| Formula | Space group | System | Method | Remark | Result | measured |
|---|---|---|---|---|---|---|
| SiGe3O8 | C2, monoclinic | [100] axis strained uniaxially by +3% | PBE0 | - | calculated Eg (direct) 6.443 eV | - |
| InGa3TeSe3 | P3m1, trigonal | (0001) biaxial strain, ε = +2% | PBE+D3(BJ) | - | lattice parameter a 3.984 angstrom; cell length c 16.04 angstrom; mass density 5.185 g/cm3; mean nearest-neighbour distance 2.562 angstrom; shortest bond length from Se to its first coordination sphere 2.541 angstrom; maximum first-shell Se–neighbour separation r_max 2.547 angstrom | - |
| In3NPAs | P3m1 | +3% biaxial strain in the (0001) plane | DFT-PBE | - | lattice parameter a 4.165 angstrom; cell length c 9.887 angstrom; mass density 5.191 g/cm3; mean nearest-neighbour distance 2.429 angstrom; shortest bond length from In to its first coordination sphere 2.188 angstrom; maximum first-shell In–neighbour separation r_max 2.677 angstrom | - |
| PbFe2SnO6 | P4/mmm, tetragonal | - | DFT-PBEsol | - | calculated band gap 0.00 eV | - |
| SnWO5 | Cm, monoclinic | biaxially strained by +1.5% in the (001) plane, cell otherwise fixed | DFT-r2SCAN | - | mean nearest-neighbour distance 1.908 angstrom; shortest bond length from Sn to its first coordination sphere 1.919 angstrom; maximum first-shell Sn–neighbour separation r_max 2.150 angstrom | - |
| PdBi2 | Pnnm | - | DFT-PBEsol | - | cell volume per atom 26.1 Å3/atom | PdBi2 (I4/mmm): volume 24.46 Å³/atom (diffraction) |
| hcp Ru | P63/mmc | -1% biaxial strain in the (0001) plane | DFT-PBEsol | doubtful | strain energy 6.638 meV atom⁻¹ | - |
| Pb2ZrTiO6 | Pmm2, orthorhombic | - | DFT (LDA) | - | cell volume per atom 13.2 Å3/atom | - |
| Sc2BaSnO6 | R3, rhombohedral | - | MACE-MPA-0 (machine-learned potential) | without LO-TO splitting | top zone-centre optical mode 640 1/cm | - |
| K2PbGeO4 | C2 | - | DFT-PBEsol | - | cell volume per atom 17.4 Å3/atom | - |
| Fe | Fm-3m, cubic | - | MACE-MPA-0 (machine-learned potential) | - | longitudinal sound velocity vl (polycrystalline) 4.277 km/s; transverse elastic wave velocity in the polycrystal 2.898 km/s; θD from elastic constants 432.7 K | Fe (Im-3m): longitudinal speed of sound 5900 m/s (298 K), transverse speed of sound 3230 m/s (from measured elastic properties), Debye temperature 470 K (compiled low-temperature limit) |
| LuCuNI | P3m1, trigonal | - | DFT-PBEsol | - | cell volume per atom 19.3 Å3/atom | - |
| YLaAl2O6 | P-3m1 | - | DFT-r2SCAN | - | conduction-band effective mass 0.41 m_0 | - |
| ZrMo3Se3Te5 | Pm | - | optB88-vdW | - | calculated band gap 0.00 eV | - |
| Ta3Pt3Ge2Si | P-6, hexagonal | in the unit cell of Ta3Co3Ge2Si | LDA (VWN) | - | calculated band gap 0.00 eV | - |
| rutile-type IrO2 | - | - | DFT-PBE | - | cell volume per atom 11.0 Å3/atom | volume 10.68 Å³/atom (diffraction) |
| Sc2O2Se | I4/mmm | - | DFT-PBE | - | cell volume per atom 15.1 Å3/atom | - |
| Al2Cu | P-3m1, trigonal | (0001) biaxial strain, ε = +2.4% | RPBE | doubtful | average Fermi velocity 9.856 10⁵ m/s | - |
| Sc2ZnSiO6 | P21/c, monoclinic | - | SevenNet-0+D3(BJ) (machine-learned potential) | - | bulk modulus 183 GPa | - |
| PdCoOSe | R3m, rhombohedral | [0001] axis strained uniaxially by +1.5% | DFT-PBEsol | - | mean transverse strain ε_trans -0.716 % | - |
| BaSrHfSnO6 | P4/nmm, tetragonal | - | DFT-r2SCAN | - | formation enthalpy -3.05 eV per atom | - |
| Pt3Fe | Pm-3m, cubic | in the unit cell of Ni3Fe | PET-OMat-S (machine-learned potential) | - | GH 294.7 GPa; modulus of elasticity (Hill average) 797.0 GPa; elastic stiffness coefficient c11 1146 GPa; elastic stiffness coefficient c12 772.9 GPa; elastic stiffness coefficient c44 400.6 GPa | - |
| NaFeMnO4 | Imma, orthorhombic | +1.5% [001] uniaxial strain, lateral dimensions fixed | DFT-PBEsol | - | electronic density of states near the Fermi level (within about 0.4 eV) 0.338 states/eV per atom; spin polarization around the Fermi energy -10.71 %; max. atomic spin moment ms 3.841 Bohr magnetons | - |
| ZrVP | Pnma, orthorhombic | biaxially strained by -1.5% in the (100) plane, cell otherwise fixed | SevenNet-l3i5 (machine-learned potential) | - | strain energy 9.356 meV atom⁻¹; mean in-plane normal stress in the tension-positive convention -6.734 GPa | - |